Compound, Symmetry, System, Theory, Remark, Result, observed
delta-NbN(110), -, -, r²SCAN, perhaps lowered by a distortion, surface energy 1.83 J/m², -
orthorhombic CsAgZrTe3, "Cmcm, no. 63", -, HSE06, -, calculated band gap 0.25 eV, -
Ni2SiO4 spinel, -, -, r2SCAN+U, -, largest atomic moment 1.70 μB; magnetisation 0.00 T; lead of parallel spins over the best other order -2.1 meV per magnetic atom, "Ni2SiO4 (Pnma): ordered moment 2.03 μB (for Ni, 2 K, neutron powder diffraction)"
tetragonal Cu2FeSnSe4, "I-42m, no. 121", -, Boltzmann equation in r2SCAN, without scattering by spins, ratio of the best direction's lattice thermal conductivity to the worst's at 300 K by the Boltzmann equation in r2SCAN 1.07; lattice thermal conductivity in its worst direction at 300 K by the Boltzmann equation in r2SCAN 6.22 W/(m K); mean lattice thermal conductivity at 300 K by the Boltzmann equation in r2SCAN 6.52 W/(m K), -
hexagonal KSc3Se4, "P63/mmc, no. 194", -, r²SCAN, -, formation energy -1.84 eV per atom, -
orthorhombic Sm4SnS2, "Cmcm, no. 63", -, r²SCAN, 4f moments left out; the magnetic order is undecided, magnetic moment 0.11 μB per atom, -
tetragonal Cu2AlSi2, "P4/nmm, no. 129", -, r²SCAN, -, formation energy 0.13 eV per atom, -
hexagonal InGa3Se4, "P63mc, no. 186", -, HSE06, -, calculated band gap 1.67 eV, -
orthorhombic ScAl3N4, "Amm2, no. 38", -, HSE06, -, calculated least direct gap 4.37 eV, -
cubic CdZn3Se4, "P-43m, no. 215", -, "r2SCAN with independent particles and HSE06's gap, where absorption reaches 1 per μm", -, photon energy at which absorption reaches 1 per μm 2.07 eV, -
orthorhombic ZrCoP, "Pnma, no. 62", -, r²SCAN, -, magnetic moment 0.00 μB per atom, -
trigonal Ag2InGaO4, "P-3m1, no. 164", -, r2SCANh, -, volume 13.2 Å³ per atom, -
Mg2CdTeS2, Cmc21, -, r2SCAN+rVV10, -, lattice thermal conductivity in its best direction at 300 K by the Boltzmann equation in r2SCAN 6.62 W/(m K), -
tetragonal BiFeO4, "I41md, no. 109", -, r2SCAN+U, -, volume 12.1 Å³ per atom, -
rhombohedral Cs2AgCd, "R3m, no. 160", -, r²SCAN, -, formation energy -0.01 eV per atom, -
orthorhombic CaNi5Si2(103), "Immm, no. 71", treated as non-magnetic, r²SCAN, -, surface energy 1.58 J/m², -